DFT results

[r2SCAN+rVV10] orthorhombic BaHIO (No. 62): average volume per atom = 25 Å3/atom
[r²SCAN] orthorhombic B6Ni2Th (No. 71): average volume per atom = 9 Å3/atom
[r²SCAN] monoclinic AlF4Na (No. 11): average volume per atom = 11 Å3/atom [experiment: AlF4Na (Cmcm): volume 11.84 Å³/atom (diffraction)]
[r2SCAN+rVV10] tetragonal BaNa2O (No. 129): average volume per atom = 32 Å3/atom